Simulation summary

Formula  Symmetry  Case  Method  Result  measured
HgFeRh4Al2  P4/mmm  -  r²SCAN  density 10.54 g/cm^3; mean distance to the closest neighbouring atom 2.615 Å; cell length a 4.277 Å; c-axis length 6.216 Å; Hg-site bond length averaged over the 8 nearest neighbours 2.706 Å  -
Pt2HfSe3Te3  P31m  -  r2SCAN+D3(BJ)  density 8.264 g/cm^3; mean distance to the closest neighbouring atom 2.612 Å; cell length a 6.552 Å; c-axis length 6.423 Å; Hf-site bond length averaged over the 3 nearest neighbours 2.597 Å  -
In3B3N4Sb2  Amm2  -  r2SCAN+D3(BJ)  density 5.065 g/cm^3; mean distance to the closest neighbouring atom 1.761 Å; cell length a 6.126 Å; unit-cell parameter b 2.951 Å; c-axis length 24.54 Å; avg. 1NN shell distance (Sb site) 2.759 Å  -
Sn2Ba3Ge2  Immm  -  r²SCAN  density 5.458 g/cm^3; mean distance to the closest neighbouring atom 3.095 Å; cell length a 4.446 Å; unit-cell parameter b 5.209 Å; c-axis length 20.88 Å; Sn-site bond length averaged over the 3 nearest neighbours 2.830 Å  -
In2GaPBi2  I-4m2  -  r²SCAN  density 6.520 g/cm^3; mean distance to the closest neighbouring atom 2.682 Å; cell length a 4.465 Å; c-axis length 19.12 Å; Bi-site bond length averaged over the 4 nearest neighbours 2.805 Å  -
SnK2MgS4  P-42m  -  r²SCAN  density 2.425 g/cm^3; mean distance to the closest neighbouring atom 2.584 Å; cell length a 5.671 Å; c-axis length 7.439 Å; K-site bond length averaged over the 4 nearest neighbours 3.062 Å  -
ZrSiO4  Pmmm  -  GGA-PBEsol  density 4.812 g/cm^3; mean distance to the closest neighbouring atom 1.897 Å; cell length a 2.974 Å; unit-cell parameter b 6.459 Å; c-axis length 6.587 Å; Zr-site bond length averaged over the 6 nearest neighbours 2.033 Å  ZrSiO4 (zircon, I41/amd): density 4.7 g/cm³ (mineral)
PdCo6  C2/m  -  r²SCAN  density 9.500 g/cm^3; mean distance to the closest neighbouring atom 2.465 Å; cell length a 8.386 Å; unit-cell parameter b 2.546 Å; c-axis length 7.561 Å; angle between the a and c axes of the conventional cell 95.09 deg  -
MnInLi2Se4  P2/m  -  r²SCAN  density 5.107 g/cm^3; mean distance to the closest neighbouring atom 2.681 Å; cell length a 6.630 Å; unit-cell parameter b 3.836 Å; c-axis length 6.760 Å; angle between the a and c axes of the conventional cell 109.1 deg  -
LiLuSSe  C2/m  -  GGA-PBEsol  density 5.486 g/cm^3; mean distance to the closest neighbouring atom 2.545 Å; cell length a 14.78 Å; unit-cell parameter b 3.861 Å; c-axis length 6.783 Å; angle between the a and c axes of the conventional cell 113.6 deg  -
K2SiH6  Fm-3m  -  HSE06  density 1.566 g/cm^3; mean distance to the closest neighbouring atom 1.866 Å; cell length a 7.810 Å; K-site bond length averaged over the 12 nearest neighbours 2.783 Å  a = 7.843 Å (powder X-ray diffraction)
Pt7Pd  Fm-3m  +2.25% biaxial strain in the (001) plane  r²SCAN  density 19.80 g/cm^3; mean distance to the closest neighbouring atom 2.771 Å; minimum first-shell distance around Pt 2.771 Å; largest Pt–ligand distance in the first coordination shell 2.847 Å; strain along the (001) plane normal -3.298 %  -
Sr4ZnCd  P4/nmm  -  GGA-PBEsol  density 3.979 g/cm^3; mean distance to the closest neighbouring atom 3.380 Å; cell length a 3.935 Å; c-axis length 28.48 Å; avg. 1NN shell distance (Sr site) 3.759 Å  -
NiCuMn2Se4  P-42m  -  GGA-PBEsol  density 5.604 g/cm^3; mean distance to the closest neighbouring atom 2.384 Å; cell length a 5.442 Å; c-axis length 5.482 Å; Ni-site bond length averaged over the 4 nearest neighbours 2.421 Å  -
Lu6Bi2O  Fm-3m  -  r²SCAN  density 11.53 g/cm^3; mean distance to the closest neighbouring atom 2.604 Å; cell length a 9.490 Å; Bi-site bond length averaged over the 12 nearest neighbours 3.355 Å  -
Cu5Hg  Cmmm  -  GGA-PBEsol  density 11.21 g/cm^3; mean distance to the closest neighbouring atom 2.545 Å; cell length a 3.716 Å; unit-cell parameter b 11.08 Å; c-axis length 3.730 Å; avg. 1NN shell distance (Cu site) 2.745 Å  -
IrLiTlCl6  P312  -  GGA-PBEsol  density 4.699 g/cm^3; mean distance to the closest neighbouring atom 2.412 Å; cell length a 6.328 Å  -
NiTaHf2Si4  Pmm2  -  r²SCAN  density 9.510 g/cm^3; mean distance to the closest neighbouring atom 2.477 Å; cell length a 3.770 Å; unit-cell parameter b 6.809 Å; c-axis length 4.822 Å; Ta-site bond length averaged over the 12 nearest neighbours 2.811 Å  -
Au6InSn  Cmmm  -  r²SCAN  density 15.27 g/cm^3; mean distance to the closest neighbouring atom 2.800 Å  -
PdCo3Ge4  C2/m  -  r²SCAN  density 8.700 g/cm^3; mean distance to the closest neighbouring atom 2.408 Å; cell length a 11.67 Å; unit-cell parameter b 3.804 Å; c-axis length 5.044 Å; angle between the a and c axes of the conventional cell 102.1 deg  -
InGeTe4  Cmc2_1  under 1.5 GPa  r2SCAN+rVV10  density 6.778 g/cm^3; mean distance to the closest neighbouring atom 2.845 Å; In-site bond length averaged over the 8 nearest neighbours 3.246 Å  -
Ir2Pt3Ni2  R3m  -  GGA-PBEsol  density 18.99 g/cm^3; mean distance to the closest neighbouring atom 2.578 Å; cell length a 2.701 Å; c-axis length 45.12 Å; Ir-site bond length averaged over the 12 nearest neighbours 2.675 Å  -
Ta5WNb6  Immm  -  r²SCAN  density 12.78 g/cm^3; mean distance to the closest neighbouring atom 2.827 Å; cell length a 4.644 Å; unit-cell parameter b 6.594 Å; c-axis length 13.97 Å; Nb-site bond length averaged over the 8 nearest neighbours 2.851 Å  -
Cu6Ba3SiGe2  C2/c  -  r²SCAN  density 6.142 g/cm^3; mean distance to the closest neighbouring atom 2.619 Å; cell length a 11.54 Å; unit-cell parameter b 12.72 Å; c-axis length 7.284 Å; angle between the a and c axes of the conventional cell 102.2 deg  -